Computed values

Crystal  Symmetry  System  experimental value  Functional  Remark  Cell volume per atom [Å3/atom]
GaNi2Dy6  Immm  -  -  PBE  -  24
SnSi7  Cm  -  -  r2SCAN  -  22
Zr2SnPbO6  P4/mmm  -  -  PBEsol  -  14
Co3Ni4Cu  P4mm  -1% uniaxial strain along [100]  -  PBE  -  11
AuCu3-type Pd3La  -  -  volume 18.98 Å³/atom (diffraction)  PBE  -  19
CoTe2  P63/mmc  -  CoTe2 (Pnnm): volume 21.60 Å³/atom (diffraction)  rev-vdW-DF2  -  23
NiFe5O8  R-3m  ε_biax = -0.75% in the (10-10) plane  -  CHGNet 0.3.0 (machine-learned potential)  not the ground state  11
PtCr3  P6_3/mmc  -  PtCr3 (Pm-3n): volume 13.08 Å³/atom (diffraction)  revTPSS  -  12
SnGeSb4Se8  Cm  -  -  PBEsol  -  27
Ti3SiO4  Imm2  -  -  GFN1-xTB (tight binding)  -  9
Sn2Zn4SiGeN8  P1  ε_biax = -3% in the (001) plane  -  PBE  -  12
Sn2Si3  Cm  -2% biaxial strain in the (001) plane  -  PET-OMat-S (machine-learned potential)  -  25
PdK2F4  I4/mmm  -  -  PBE  -  18
Sn2GeTe3  P-3m1  -  -  MACE-MPA-0 (machine-learned potential)  -  31
Zr2LaNaO6  Amm2  -  -  LDA  -  14
Cu12CoLa  Fm-3c  -  -  PBE  -  14
Cu3SbSe4  R3m  1.5 GPa  Cu3SbSe4 (I-42m) at ambient pressure: volume 22.59 Å³/atom (diffraction)  r2SCAN  -  22
Si6CGe5  P3m1  +0.8% biaxial strain in the (0001) plane  -  PET-OMat-S (machine-learned potential)  -  20
Ge2CO6  C2  -  -  PBEsol  -  11
Ga5AsSb4  I-4  -  -  PBEsol+D3  -  27
NiAs-type TiSb  P6_3/mmc  -  volume 22.91 Å³/atom (diffraction)  PBEsol  -  21
Al4NSb3  Cmmm  -  -  r2SCAN  -  20
Mo2NbTaS8  Pm  uniaxial strain ε = -2.4% along [010]  -  r²SCAN+D3(BJ)  -  18
AlIn2N2As  P3m1  -  -  PBE  -  18